{"formula": "Co₃Sn₄", "sg": "#166", "xc": "SevenNet-l3i5 (machine-learned potential)", "ΔE_f [eV/atom]": 0.04}
{"formula": "gadolinium titanate", "sg": "#12", "xc": "rigid-ion Morse (force field)", "bulk modulus B [GPa]": 98, "expt.": "Gd2Ti2O7 (Fd-3m): bulk modulus = 176 GPa (high-pressure X-ray diffraction)"}
{"formula": "CuNiO2", "sg": "C2/c", "xc": "AM05", "remark": "doubtful: it includes the strain energy of another functional's geometry", "ΔE_f [eV/atom]": -0.66}
{"formula": "Pb₂SSe", "sg": "#156", "xc": "PET-MAD-S 1.6 (machine-learned potential)", "V/N [Å³ per atom]": 34.5}
{"formula": "MoCo₃Si₄", "sg": "#146", "case": "+1% biaxial strain in the (0001) plane", "xc": "PET-OMat-S (machine-learned potential)", "V/N [Å³ per atom]": 12.2}
{"formula": "yavapaiite-type SrGeP₂O₈", "sg": "#12", "case": "+2.4% biaxial strain in the (001) plane, other dimensions held", "xc": "HSE06", "calculated E_g^dir [eV]": 6.206, "median optical excitation energy [eV]": 14.14}
{"formula": "rutile-type ruthenium oxide", "case": "-0.5% biaxial strain in the (110) plane", "xc": "PET-OMAD-S (machine-learned potential)", "V/N [Å³ per atom]": 10.2, "expt.": "unstrained RuO2 (P42/mnm): volume = 10.46 Å³/atom (diffraction)"}
{"formula": "Ti₅Ag₃", "sg": "#123", "xc": "PBEsol", "ΔE_f [eV/atom]": -0.05}
{"formula": "Sr₂SnH₈", "sg": "#12", "xc": "evGW0@r2SCAN", "calculated E_g^dir [eV]": 4.835}
{"formula": "gadolinium disilicate", "sg": "#12", "xc": "SevenNet-l3i5+D3(BJ) (machine-learned potential)", "ΔE_f [eV/atom]": -3.25}
{"formula": "Bi2WO6", "sg": "C2/m", "xc": "PBEsol", "V/N [Å³ per atom]": 13.8, "expt.": "volume = 14.40 Å³/atom (diffraction)"}
{"formula": "C₂HCl₅", "sg": "#62", "xc": "MACE-MPA-0+D3(BJ) (machine-learned potential)", "V/N [Å³ per atom]": 21.7}
{"formula": "NiAg₂CuSn₄", "sg": "#12", "xc": "SevenNet-l3i5 (machine-learned potential)", "bulk modulus B [GPa]": 63}
{"formula": "NpPt", "sg": "#63", "case": "+1% biaxial strain in the (001) plane", "xc": "PBEsol", "longest Pt–neighbour distance in the first coordination sphere [Å]": 3.101, "out-of-plane strain normal to (001) [%]": -1.484}
{"formula": "Ag4C4N4Te3S", "sg": "Pm", "case": "+3% biaxial strain in the (001) plane", "xc": "PBEsol", "median optical excitation energy [eV]": 5.059, "E(ε) − E(0) [meV per atom]": 3.685, "mean in-plane stress σ_∥ (positive = tensile) [GPa]": 0.875}
{"formula": "Mo2Cr3C2", "sg": "C2/m", "case": "-1.2% uniaxial strain along [100]", "xc": "SevenNet-l3i5 (machine-learned potential)", "V/N [Å³ per atom]": 10.5}